Computed values

formula & symmetry & case & functional & remark & result & lab value \\
\hline
monoclinic ZrScAg₂Ga₂ & No. 12 & - & optPBE-vdW & - & density of states within about 0.4 eV of the Fermi level 0.711 states/eV per atom; energy of mixing from ScAgGa and ZrAgGa in the P63/mmc structure 2.143 meV/atom & - \\
orthorhombic BaMoO₄ & No. 63 & - & LDA & doubtful: it includes the strain energy of another functional's geometry & formation energy -2.82 eV per atom & BaMoO4 (I41/a): formation enthalpy = -1545.6 kJ/mol (precipitated) \\
monoclinic ordered Al₂Se₁.₅S₁.₅ & No. 8 & +0.5% uniaxial strain along [001] & r²SCAN+D3(BJ) & - & volume 21.2 Å³ per atom & - \\
orthorhombic HfSi & No. 63 & - & PBEsol & without LO-TO splitting & highest zone-center phonon 419 cm⁻¹ & - \\
K2WO4 & I-42m & - & PBEsol & - & volume 25.4 Å³ per atom & K2WO4 (C2/m): volume = 18.36 Å³/atom (diffraction) \\
cubic CsKGeCl₆ & No. 216 & - & LDA & - & electron effective mass 0.54 electron masses & - \\
tetragonal PbTiO₃ & No. 99 & -1% uniaxial strain along [100] & PBEsol & - & lowest optical phonon at the zone centre (negative if imaginary) 97.03 cm⁻¹ & - \\
tetragonal ZrTiAs & No. 139 & at 10 GPa & r²SCAN & - & change in volume -5.937 % & - \\
wurtzite-derived ZnSiN₂ & - & - & PBEsol+D3(BJ) & - & computed band gap 3.37 eV & - \\
monoclinic ordered LiHgTe₀.₅Se₀.₅ & No. 12 & - & PET-MAD-S 1.6 (machine-learned potential) & - & bulk modulus 20 GPa & - \\
rhombohedral KNa₂Au₃SbP & No. 160 & - & PBEsol & - & bulk modulus 32 GPa & - \\
MgPd2Ga & P4/mmm & - & vdW-DF-cx & - & volume 15.0 Å³ per atom & - \\